Calculated properties

PBEsol run on Ba3NbSn2O9 [P-3m1] finished: electronic DOS in a window of about ±0.4 eV centered on the Fermi energy = 0.204 states/eV per atom
HISS run on Rb2Na2TiSe4 [C222] finished: theoretical energy band gap = 3.31 eV
PBEsol run on CoIrGe2 [Pmc21] finished: lowest q = 0 optical phonon frequency ν_opt (minus sign if imaginary) = 95.72 cm-1
HSE06+D3(BJ) run on BiSeI (bismuth selenoiodide) [C2/m] finished: theoretical minimum direct energy gap = 1.982 eV, hole effective mass (harmonic mean over directions) = 0.615 mₑ, shear modulus (VRH average) = 14.88 GPa, VRH Young's modulus = 37.59 GPa, ν_VRH = 0.263 [experimental value: BiSeI (Pnma): smallest direct gap = 1.39 eV (film, room-temperature photoluminescence peak)]
PET-OMat-S (machine-learned potential) run on RbNa2TaSe4 [I-42m] (remark: without LO-TO splitting) finished: highest phonon wavenumber at q = 0 (without LO–TO splitting) = 267 cm-1
M06-SX run on Au2Al2S3Se [C2] finished: theoretical minimum direct energy gap = 3.365 eV
PBEsol run on HfMoSn2S8 [C2/m] finished: bulk modulus B = 36 GPa
PBEsol run on SrHgF4 [P4/mmm], constrained to the CaHgF4 lattice finished: 50th-percentile optical transition energy = 11.77 eV
r2SCAN+D3(BJ) run on CdMgSSe [Pm] finished: static relative permittivity = 7.7
PBEsol run on CeMnSi [P4/nmm] finished: unit-cell parameter a = 4.095 Å, unit-cell edge length c = 6.390 Å, volumetric mass density = 6.915 g cm⁻³, mean nearest-neighbour (NN) spacing = 2.511 Å, mean separation ⟨d⟩ between silicon and its 4 closest neighbors = 2.354 Å [experimental value: a = 4.125 Å]
PBEsol run on CsBeCl3 [Cmc21] finished: average high-frequency dielectric constant = 2.621, orientationally averaged refractive index in the long-wavelength limit = 1.619
HSE06 run on LaSe2 (lanthanum diselenide) [Immm] finished: theoretical energy band gap = 1.90 eV [experimental value: LaSe2 (P21/c): band gap = 1.06 eV (film, optical transmission)]